{"compound": "Au₃NbSe₄", "space_group": "P-43m, cubic", "method": "DFT-LDA", "remark": "without LO-TO splitting", "top zone-centre optical mode [cm^-1]": 258}
{"compound": "B₂NP", "space_group": "Pmc2₁, orthorhombic", "method": "DFT (PBEsol)", "remark": "without LO-TO splitting", "top zone-centre optical mode [cm^-1]": 957}
{"compound": "WMoRu₅Ir", "space_group": "Amm2, orthorhombic", "method": "SevenNet-0 (machine-learned potential)", "remark": "without LO-TO splitting", "top zone-centre optical mode [cm^-1]": 213}
{"compound": "CuBiS₂", "space_group": "Pnma, orthorhombic", "system": "under uniaxial strain of -1.6% in the [001] direction", "method": "DFT (r2SCAN)", "remark": "without LO-TO splitting", "top zone-centre optical mode [cm^-1]": 322}
{"compound": "BaPbMgO₂Br₂", "space_group": "Cm, monoclinic", "method": "DFT (PBEsol)", "remark": "without LO-TO splitting", "top zone-centre optical mode [cm^-1]": 582}
{"compound": "BiAsSe", "space_group": "C2/m", "system": "at 1 GPa", "method": "rVV10", "remark": "without LO-TO splitting", "top zone-centre optical mode [cm^-1]": 205}
{"compound": "KBiTe₂", "space_group": "R3m, rhombohedral", "method": "DFT (PBEsol)", "remark": "without LO-TO splitting", "top zone-centre optical mode [cm^-1]": 132}
{"compound": "Hf₂N₂Se", "space_group": "P6₃/mmc, hexagonal", "system": "(0001) in-plane biaxial strain of +0.75%", "method": "DFT (r2SCAN)", "remark": "without LO-TO splitting", "top zone-centre optical mode [cm^-1]": 651}
{"compound": "Cr₃Ga", "space_group": "Fm-3m, cubic", "method": "DFT (r2SCAN)", "remark": "without LO-TO splitting", "top zone-centre optical mode [cm^-1]": 268}
{"compound": "HgZn2SeTe2", "space_group": "Imm2", "system": "-0.5% uniaxial strain along [010]", "method": "hybrid DFT (HSE06)", "remark": "without LO-TO splitting", "top zone-centre optical mode [cm^-1]": 196}
{"compound": "V₅Ru", "space_group": "Cmmm, orthorhombic", "system": "(100) in-plane biaxial strain of -1.5%", "method": "PET-OMAD-S (machine-learned potential)", "remark": "without LO-TO splitting", "top zone-centre optical mode [cm^-1]": 313}
{"compound": "Tl₂ZrBr₅I", "space_group": "I4mm, tetragonal", "system": "in the Cs₂ZrBr₅I lattice", "method": "PET-MAD-S 1.6 (machine-learned potential)", "remark": "without LO-TO splitting", "top zone-centre optical mode [cm^-1]": 213}
{"compound": "α-VIr", "method": "DFT (r2SCAN)", "remark": "without LO-TO splitting", "top zone-centre optical mode [cm^-1]": 348}
{"compound": "Sr₂La₂O₂S₃", "space_group": "C2/m, monoclinic", "method": "DFT (PBEsol)", "remark": "without LO-TO splitting", "top zone-centre optical mode [cm^-1]": 524}
{"compound": "CsCl-type CsI", "space_group": "Pm-3m, cubic", "measured": "highest zone-centre phonon 63.71 cm⁻¹ (measured phonon dispersion)", "method": "DFT (PBEsol)", "remark": "without LO-TO splitting", "top zone-centre optical mode [cm^-1]": 59}
{"compound": "Ti3W5", "space_group": "I-4m2", "method": "DFT (PBEsol)", "remark": "without LO-TO splitting", "top zone-centre optical mode [cm^-1]": 287}
{"compound": "Nb₂AlSiGe", "space_group": "Imm2, orthorhombic", "method": "PET-OMat-S (machine-learned potential)", "remark": "without LO-TO splitting", "top zone-centre optical mode [cm^-1]": 408}
{"compound": "CaPbSe2", "space_group": "R-3m", "method": "DFT (r2SCAN)", "remark": "without LO-TO splitting", "top zone-centre optical mode [cm^-1]": 198}
{"compound": "LiCuAl₂Te₄", "space_group": "I-4, tetragonal", "method": "DFT (PBEsol)", "remark": "without LO-TO splitting", "top zone-centre optical mode [cm^-1]": 356}
{"compound": "Ga₄NP₂Sb", "space_group": "P3m1, trigonal", "method": "HISS", "remark": "without LO-TO splitting", "top zone-centre optical mode [cm^-1]": 644}
{"compound": "Li2TlAlSe4", "space_group": "I-4", "method": "DFT (r2SCAN)", "remark": "without LO-TO splitting", "top zone-centre optical mode [cm^-1]": 362}
{"compound": "SnSi₂Ge₃", "space_group": "Cm, monoclinic", "method": "DFT (PBEsol)", "remark": "without LO-TO splitting", "top zone-centre optical mode [cm^-1]": 456}
{"compound": "MgSnO3", "space_group": "P21/m", "system": "-0.8% uniaxial strain along [010]", "method": "DFT (PBEsol)", "remark": "without LO-TO splitting", "top zone-centre optical mode [cm^-1]": 699}
{"compound": "ZrTiMo", "space_group": "I4mm, tetragonal", "method": "DFT (PBEsol)", "remark": "without LO-TO splitting", "top zone-centre optical mode [cm^-1]": 243}